compound & space group & system & experimental value & theory & remark & result \\
\hline
Ra3Co2O7 & No. 13 & - & - & DFT-r2SCAN & - & bulk modulus B_0 80 GPa \\
calcite-type indium(III) borate & No. 167 & - & - & r²SCAN+rVV10 & - & net spin moment 0.0 μ_B/atom \\
spinel Ni3O4 & - & (310) slab & - & DFT-r2SCAN & - & surface formation energy 1.5 J/m2 \\
YAl2 & I41/amd & (110) surface & - & DFT-r2SCAN & - & E_vac − E_F 3.9 eV \\
CuCdAlTe3 & C2221 & - & - & an optimally tuned hybrid (PBE-based, with a spin-orbit correction) & - & offset of the lowest direct gap above the band gap, calculated with the optimally tuned hybrid 0.00 eV \\
Zn16Hf7RuO32 & C2/m & - & - & r²SCANh & the magnetic order is undecided & net spin moment 0.0 μ_B/atom \\
Hf15RhSi16 & No. 8 & - & - & DFT-r2SCAN & - & calculated band-gap energy 0.0 eV \\
Ca4AlTi3Si4O19F & P-1 & - & - & DFT-r2SCAN & - & ρ 3.51 g cm⁻³; energy above the convex hull of competing phases 3 meV/atom; cohesive energy of the solid 6.46 eV per atom \\
cubic spinel ZnV2O4 & - & - & - & DFT-r2SCAN & - & shear modulus μ 72 GPa; Young's modulus E 191 GPa \\
MgSbF5 & No. 63 & - & - & r²SCAN+rVV10 & - & net spin moment 0.0 μ_B/atom \\
BaZr4S8 & No. 166 & - & - & r²SCAN+rVV10 & - & calculated band-gap energy 0.0 eV \\
CaAlGe2 & P-3m1 & (10-13) surface & - & DFT-r2SCAN & - & surface formation energy 0.8 J/m2 \\
ilmenite sodium metabismuthate & - & - & band gap = 2.6 eV & DFT-HSE06 & - & calculated smallest direct band-gap energy E_g,dir 2.78 eV; calculated E_g^SOC 2.71 eV \\
Hg2GeSe4 & No. 82 & - & - & the study of doping limits (r²SCAN+rVV10, against HSE06's band edges) & - & n-type doping limit below the conduction band minimum -0.34 eV; p-type Fermi-level pinning energy above the valence-band maximum 0.31 eV; minimum of the electron and hole doping limits -0.34 eV \\
CuCdAlS3 & No. 20 & (011) slab & - & HSE06, as a correction to r²SCAN+rVV10 & - & HSE06 ionisation potential (IP) 6.24 eV; depth of the HSE06 conduction band minimum below the vacuum level 3.76 eV \\
Hf24AlGe15 & No. 44 & - & - & DFT-r2SCAN & - & volume per atom 19 Å3/atom \\